| crystal | space group | system | method | remark | mean atomic volume [Å3/atom] | experiment |
|---|---|---|---|---|---|---|
| TiNbGe | P4/nmm | - | MS2 | - | 16 | - |
| tetragonal Sb$_4$AlNAs$_4$ | No. 82 | uniaxial strain ε = +0.5% along [110] | PET-OMAD-S (machine-learned potential) | doubtful: the cells may differ in a second way, such as a distortion that only some of them made, so their differences needn't come from the stated change | 24 | - |
| cubic LiZrIrPb | No. 216 | - | TM | - | 17 | - |
| tetragonal NbAg | No. 129 | - | HSE06 | - | 18 | - |
| orthorhombic BeCd$_4$Se$_3$Te$_2$ | No. 44 | under 3 GPa | r2SCAN | - | 27 | - |
| BeCd2ZnS4 | R3m | -1.2% uniaxial strain along [11-20] | PBEsol | - | 20 | - |
| tetragonal Hf$_7$Ir | No. 139 | - | r2SCAN | - | 21 | - |
| orthorhombic Mo$_2$RuNi | No. 25 | - | r2SCAN+SOC | - | 14 | - |
| rutile HfO$_2$ | No. 136 | - | LDA | - | 12 | HfO2 (P21/c): volume 11.53 Å³/atom (diffraction) |
| NbSi | P213 | - | HSE06 | - | 16 | - |
| trigonal Ga$_6$P$_2$AsSb$_3$ | No. 156 | - | r2SCAN | - | 25 | - |
| orthorhombic MgLiVO$_4$ | No. 63 | under 2.5 GPa | LDA+U | - | 10 | MgLiVO4 (Cmcm) at ambient pressure: volume 10.80 Å³/atom (293 K, diffraction) |
| tetragonal ZrIr$_2$Ga | No. 139 | - | HSE12s | - | 16 | - |
| Hf2ZrIr6Pt3 | C2/m | +1.5% biaxial strain in the (001) plane | PET-OMat-S (machine-learned potential) | - | 16 | - |
| tetragonal Al$_6$PAs$_5$ | No. 115 | under 1 GPa | TM | - | 22 | - |
| tetragonal TiVC | No. 109 | - | r2SCAN | - | 12 | - |